DFT (PBE) gives cubic CaF2 a cell volume per atom of 13.9 Å^3/atom. In the lab, it shows a volume of 13.50 Å³/atom (100 K, diffraction).